Computed values

1. B2PN, sheet, -1.6% uniaxial strain along a shortest lattice vector: LAK ionization potential 4.75 eV
2. hexagonal Cs2RbNi2F9 in P63/mmc: PBE+U lattice constant a 6.239 Å, lattice constant c 15.17 Å
3. Na2Zn2SiSe in P4mm, -1.5% biaxial strain in the (001) plane: DFT-PBEsol energy relative to the unstrained cell 3.123 meV/atom, mean in-plane stress, positive in tension -1.491 GPa
4. monoclinic Pb7S5Te2 in C2/m, -0.75% [010] uniaxial strain: DFT-PBEsol calculated band gap 0.19 eV
5. orthorhombic ordered Zr0.125Ti0.875Si in Amm2, (100) in-plane biaxial strain of -1.6%: PET-OMAD-S (machine-learned potential) volume 14.5 Å³ per atom
6. Nb3TaO8 in C222: DFT-PBE density of states within about 0.4 eV of the Fermi level 0.203 states/eV per atom
7. monoclinic Zr3GeO8 in Cm: rigid-ion Morse (force field) (remark: without LO-TO splitting) top optical phonon 980 cm⁻¹
8. rhombohedral Li7SbO6 in R3: RPBE volume 10.2 Å³ per atom [expt.: volume = 9.05 Å³/atom (diffraction)]
9. In2GaTe3, atomically thin sheet: DFT-PBEsol ionization potential 5.39 eV
10. monoclinic ZrWMo2N4 in P2/m: LDA (VWN) density of states within about 0.2 eV of the Fermi level 0.442 states/eV per atom
11. rock-salt AgCl in Fm-3m, +1.6% biaxial strain in the (111) plane: WC+SOC (remark: doubtful) hole mass (harmonic mean over directions) 0.676 m_e
12. hexagonal Mg2Ag3In3 in P-6m2, (0001) in-plane biaxial strain of +2.4%: DFT-PBE density of states within about 0.2 eV of the Fermi level 0.307 states/eV per atom, energy relative to the unstrained cell 4.785 meV/atom, mean in-plane stress, positive in tension 1.589 GPa
13. SnBi2Te4 in I-4m2, +0.5% uniaxial strain along [001]: rev-vdW-DF2 energy relative to the unstrained cell 0.255 meV/atom, uniaxial stress, positive in tension 0.418 GPa
14. trigonal Cd2Ga2O5 in P-3m1, 2 GPa: DFT (LDA) (remark: without LO-TO splitting) top optical phonon 543 cm⁻¹
15. orthorhombic BaSrRu2O6 in Amm2, +4.5% shear, axes [001] and [010]: DFT-PBEsol calculated band gap 0.00 eV
16. Nb2CO in R-3m, +2% uniaxial strain along [1-100], other dimensions held: DFT-PBE calculated band gap 0.00 eV